Simulation summary

| Crystal | Symmetry | System | lab value | Functional | Remark | Volume [Å³/atom] |
|---|---|---|---|---|---|---|
| Al₄As₃Sb | Pmm2, No. 25 | (001)-plane biaxial strain: +1% | - | r2SCAN meta-GGA | - | 24.7 |
| Ba2SrWO6 | C2/m | - | - | r2SCAN+D3(BJ) | - | 15.7 |
| magnesium zinc telluride (MgZnTe₂) | P3m1, No. 156 | - | - | optPBE-vdW | - | 32.3 |
| SrCaPt3Zn | R3m | +1.5% uniaxial strain along [1-100] | - | DFT-LDA | - | 18.3 |
| Zr₂RhAu intermetallic | P4/mmm, No. 123 | - | - | r2SCAN meta-GGA | - | 18.6 |
| SnPtS₂Se₂ | C2/m, No. 12 | +1.6% uniaxial deformation along [001] | - | HSE06+D3(BJ) | - | 21.8 |
| sodium hafnium tungsten oxide (Na₂HfWO₆) | R3̄, No. 148 | - | - | r2SCAN+D3(BJ) | - | 11.9 |
| silica | R32, No. 155 | at p = 10 GPa | SiO2 (P3121) at ambient pressure: volume 12.58 Å³/atom (diffraction) | BKS (force field) | doubtful: it relaxed to a cell whose proportions differ from the given one's by over 8% | 13.3 |